Computed values

PtCrO2 (space group R-3m, no. 166) by PBEsol (remark: not the ground state) => formation energy -1.36 eV/atom
Cd5ZnS6 (space group R3, no. 146), under biaxial strain of -3% in the (0001) plane, other dimensions fixed by Stillinger-Weber (force field) => energy relative to the unstrained cell 21.64 meV/atom, mean in-plane stress, positive in tension -5.145 GPa
LiNi6Al6 (space group P6/mmm) by PBE => lattice constant a 4.917 Å, lattice constant c 8.116 Å
Mg3GaN (space group Pm-3m) by SevenNet-0 (machine-learned potential) => volume 16.4 Å³/atom
ordered SnS1.25Se0.75 (space group Pm, no. 6) by HSE06+D3(BJ)-ATM => computed band gap 1.44 eV; vs experimental value: SnS1.25Se0.75 (alloy, P-3m1): optical gap = 1.71 eV (300 K, piezoreflectance)
SnSi2O6 (space group C2, no. 5) by PBE (remark: doubtful) => hole mass (harmonic mean over directions) 3.158 m_e
Ru6GaSn (space group P-6m2) by SevenNet-l3i5 (machine-learned potential) => volume 14.8 Å³/atom
Sn2SeS3, sheet, +1.5% biaxial strain in its plane by HSE06@PBE => computed smallest direct gap 2.009 eV
Na3Fe2O4 (space group Cmcm, no. 63) by r2SCAN => net magnetic moment 0.11 μB/atom
VNbO4 (space group Cmmm) by PBE (remark: doubtful: differences from other cells or methods may come from unequal k-meshes, smearings or other settings) => spin polarisation near the Fermi level 84.99 %
manganese(II) chloride (space group C2/m, no. 12) by LDA => formation energy -1.26 eV/atom; vs experimental value: MnCl2 (hexagonal, R-3m): formation enthalpy = -481.3 kJ/mol
Li2AuSn (space group F-43m, no. 216), at 4.5 GPa by PBEsol => lattice constant a 6.326 Å, density 8.648 g/cm³, mean distance to the nearest neighbour 2.739 Å, shortest distance from Au to its first shell of neighbours 2.739 Å, longest distance from Au to its first shell of neighbours 2.739 Å, change in volume -5.725 %; vs experimental value: Li2AuSn (F-43m) at ambient pressure: a = 6.438 Å (diffraction)
ZnSnS2 (space group P4mm, no. 99) by rev-vdW-DF2 (remark: doubtful) => lattice constant c 3.860 Å
Ti4C3N (space group Pm-3m, no. 221), ε_biax = +0.8% in the (001) plane by PBEsol => density 5.085 g/cm³, mean distance to the nearest neighbour 2.128 Å, shortest distance from N to its first shell of neighbours 2.128 Å, longest distance from N to its first shell of neighbours 2.152 Å, strain normal to the (001) plane -0.346 %
La438 (space group I4/mmm, no. 139), ε_biax = +2% in the (100) plane by PBE (remark: doubtful) => net magnetic moment 0.13 μB/atom
ordered Cs0.5Rb1.5Se3 (space group Cm, no. 8), ε_biax = -3% in the (001) plane by LDA => hole mass (harmonic mean over directions) 1.181 m_e